Computed values

SOGGA gives a neutral vacancy on the sulfur sublattice (VS) (site 5 of 8) in a sheet of hafnium niobium tin sulfide (HfNbSn2S8) (36 atoms/cell) an average DOS within approximately ±0.4 eV of the Fermi level of 0.267 states/eV per atom. r2SCAN predicts that Pb substituting for Si in A15 Mo3Si [Pm-3n] (1 in 8) (remark: doubtful) has a substitutional energy of 3.32 eV. MS0 predicts that TiHf2Se4Te2 [C2/m] has a calculated bandgap of 0.00 eV. HSE06 gives Li4NaNBr2 [R-3m] a formation energy of -1.04 eV atom⁻¹. r2SCAN gives palladium nickel tin germanide (Pd4Ni4Sn3Ge) [Cm] a mean bond length at the Sn site for 9-fold coordination of 2.647 angstrom and a mean bond length at the Ge site for 9-fold coordination of 2.558 angstrom. SG4 gives a neutral calcium antisite on the aluminum site (CaAl) (site 2 of 4) in intermetallic BaCa3Al8 [P3m1] (36-atom cell, chemical potentials of the pure elements) (remark: doubtful: it includes the strain energy of another functional's geometry) a formation energy E_f of 0.75 eV. HSE06 predicts that Na2CdSnSe4 [I-42m] has a calculated bandgap of 2.31 eV. HSE06 gives monoclinic wolframite scandium niobate(110) (3.7 Å thick layer) a calculated bandgap of 5.00 eV. In the lab, ScNbO4 (P2/c) shows an optical gap of 4.8 eV (from a fit with excitons, not a Tauc plot, at room temperature, by diffuse reflectance, on a powder). BEEF-vdW predicts that the (110) surface of Sc5SnBi4 [I4/m] (6.6 Å film) has a calculated bandgap of 0.00 eV. r2SCAN gives the (110) surface of Ca2Au3Al4Si2 [Cmmm] (4.1 Å film) a calculated bandgap of 0.00 eV. PET-MAD-S 1.6 (machine-learned potential) gives Y substituting for Sr in SrCuBi [P4/nmm] (1 in 8) a substitutional energy of 0.19 eV. HSE06 predicts that a neutral Pd-on-Ga antisite (4-fold site) in SrPdAuGa2 [Cmme] (30-atom cell) has an average DOS within approximately ±0.4 eV of the Fermi level of 0.403 states/eV per atom. r2SCAN gives a neutral vacancy on the silver sublattice (VAg) (site 2 of 2) in silver tin antimonide (Ag2SnSb) [P21/m] (32-atom cell, chemical potentials of the pure elements) a formation energy E_f of 0.19 eV. HSE06 gives Cd2OSe(100) [Cmc21] (7.5 Å thick layer) a valence band maximum below the vacuum level of 6.44 eV. optB86b-vdW gives a (101) film of NbRh (about 11 Å thick) a work function of 4.48 eV. HSE06 predicts that the (100) surface of Mg4Rh3Cu [I4/mmm] (10.9 Å film) has a work function of 4.08 eV. r2SCAN predicts that a tantalum-on-molybdenum substitution (TaMo) (site 1 of 2) in intermetallic Mo2RhCo5 [Amm2] (substituted fraction x = 1/8) has a total spin magnetic moment of the cell of 14.85 μ_B and a maximum atom-resolved spin moment of 1.072 μ_B. r2SCAN gives the (100) surface plane of tin mercury sulfide (Sn2HgS3) [I4/mmm] (8.1 Å thick layer) an average nearest-neighbor distance of 2.586 angstrom, a z_max − z_min of the slab's atomic positions of 7.378 angstrom and a minimum nearest-neighbour distance of 2.402 angstrom. r²SCAN+SOC predicts that intermetallic Au5Cu2(001) [C2/c] (7.3 Å thick layer) (remark: doubtful: it includes the strain energy of another functional's geometry) has a surface energy σ of 1.08 J m-2. vdW-DF3-opt1 predicts that Rb2TlP [Amm2] has a volume per atom of 36.4 Å^3/atom. HSE06 predicts that Zr6N2O(001) [Pnnm] (19.5 Å thick layer) (remark: doubtful: it includes the strain energy of another functional's geometry) has a surface energy σ of 2.24 J m-2. PBEsol predicts that rutile-type palladium(II) fluoride(001) (3.5 Å thick layer) has a surface energy σ of 0.59 J m-2. PBEsol gives AgNa2I2Cl [Immm] an arithmetic mean of the Voigt and Reuss shear moduli of 9.48 GPa, an aggregate Young's modulus Y (VRH) of 24.95 GPa, a formation energy referenced to the Immm phases of Na2AgCl3 and Na2AgI3 of 0.066 meV/atom, a Poisson's ratio (Voigt–Reuss–Hill average) of 0.316, a longitudinal wave speed c_L in a polycrystal of 2.831 km/s and a S-wave velocity of the polycrystalline material of 1.468 km/s. BEEF-vdW predicts that intermetallic LaNi4In6(001) [I-42m] (14.2 Å thick layer) (remark: doubtful: it includes the strain energy of another functional's geometry) has a surface energy σ of 1.18 J m-2.